Calculations on tetragonal Ga₂SiSe in I4̄2d, No. 122 (+4.5% shear deformation between [100] and [001]) with r²SCAN+D3(BJ) yield a theoretical min. direct gap of 1.308 eV.
With HSE06 hybrid DFT, we obtain for monoclinic PbGe₇SeTe₇ in Cm, No. 8 a theoretical min. direct gap of 0.723 eV.
With B1WC, we obtain for orthorhombic bismuth(III) telluride (Bi₂Te₃) in Fdd2, No. 43 a theoretical min. direct gap of 0.982 eV. When Bi2Te3 (R-3m) is measured, the smallest direct gap is 0.18 eV.
With HSE06+D3(BJ), we obtain for monoclinic C₁₀H₆O₆ in C2/c, No. 15 (at a pressure of 4.5 GPa) a theoretical min. direct gap of 3.112 eV and an orientationally averaged effective hole mass (harmonic average) of 1.703 m0.
Calculations on KAlSe2 in I4/mcm (-1.2% biaxial strain in the (001) plane) with B3LYP yield a theoretical min. direct gap of 4.446 eV and an optical transition energy (median) of 7.470 eV.
With HSE06 hybrid DFT, we obtain for monoclinic WScN₃ in C2/m, No. 12 (at the lattice parameters of YWN₃) a theoretical min. direct gap of 1.540 eV.
Calculations on trigonal Be₅Hg₃S₇Se in P3m1, No. 156 (+2.4% isotropic strain within the (101̄0) plane) with HSE06 hybrid DFT yield a theoretical min. direct gap of 1.040 eV, a strain energy of 10.38 meV/atom and an average in-plane stress (σxx + σyy)/2 (tensile > 0) of 3.634 GPa.
With HLE17, we obtain for monoclinic HgPb₅Se₆ in C2/m, No. 12 a theoretical min. direct gap of 1.365 eV.
Calculations on triclinic YBaLiICl₅ in P1, No. 1 (at the lattice parameters of LiBaBiICl₅) with DD-r²SCANH yield a theoretical min. direct gap of 6.901 eV.
With SCAN, we obtain for orthorhombic ZrCu₂CaS₄ in I222, No. 23 (at a pressure of 3 GPa) (remark: doubtful: the gap is so narrow that the bands may be crossed or inverted) a theoretical min. direct gap of 0.706 eV.
Calculations on tetragonal CdPb₄S₃Se₂ in I4/mmm, No. 139 (uniaxial [001] strain of -1.2%) with HSE06 hybrid DFT yield a theoretical min. direct gap of 0.984 eV, a strain energy of 1.328 meV/atom and a σ_uniaxial (tensile > 0) of -1.223 GPa.
Calculations on cubic GeC₂N₄ in Pn3̄m, No. 224 with SCAN+rVV10 yield a theoretical min. direct gap of 4.880 eV.
With HSE06+D3, we obtain for orthorhombic Halon 1301 (CBrF₃) in Cmc2₁, No. 36 a theoretical min. direct gap of 6.663 eV.
With M08-SO, we obtain for Ca2MgSe3 in Immm a theoretical min. direct gap of 5.310 eV.
With DFT (PBEsol), we obtain for trigonal MgTlSbBr₆ in P312, No. 149 (at a pressure of 1 GPa) a theoretical min. direct gap of 2.595 eV.
Calculations on rhombohedral Ca₄O₃ in R3̄m, No. 166 (at a pressure of 4 GPa) with mBEEF yield a theoretical min. direct gap of 0.505 eV.
With PBEsol+U+SOC, we obtain for KScSSe in R3m a theoretical min. direct gap of 1.960 eV.
Calculations on orthorhombic In₃PAs₂ in Imm2, No. 44 (+1.6% isotropic strain within the (001) plane) with HSE06 hybrid DFT yield a theoretical min. direct gap of 0.502 eV. In the lab, unstrained In3PAs2 (alloy, F-43m) shows a band gap of 0.7 eV (0 K, transmission edge and photoluminescence).
Calculations on SnO in Pmn21 (+6.75% shear strain between [100] and [001]) with B3PW91 yield a theoretical min. direct gap of 3.228 eV. Experiment gives unstrained SnO (P4/nmm) a smallest direct gap of 2.27 eV.
Calculations on trigonal GaIn₃PAs₃ in P3m1, No. 156 (+1.5% isotropic strain within the (0001) plane) with HSE06 hybrid DFT yield a theoretical min. direct gap of 0.486 eV.
Calculations on monoclinic CaOF in C2/m, No. 12 (+1.2% isotropic strain within the (001) plane) with HSE06 hybrid DFT yield a theoretical min. direct gap of 6.268 eV, a strain energy of 1.638 meV/atom and an average in-plane stress (σxx + σyy)/2 (tensile > 0) of 1.636 GPa.
Calculations on LiCu2SbSe4 in I-42m with r2SCAN meta-GGA (remark: doubtful: the gap is so narrow that the bands may be crossed or inverted) yield a theoretical min. direct gap of 0.064 eV.
With HSE03, we obtain for monoclinic SnK₂I₆ in P2₁/c, No. 14 a theoretical min. direct gap of 1.508 eV.
Calculations on RbAu2As in Cmcm (on the lattice of CsAu2As) with M06-HF yield a theoretical min. direct gap of 5.966 eV.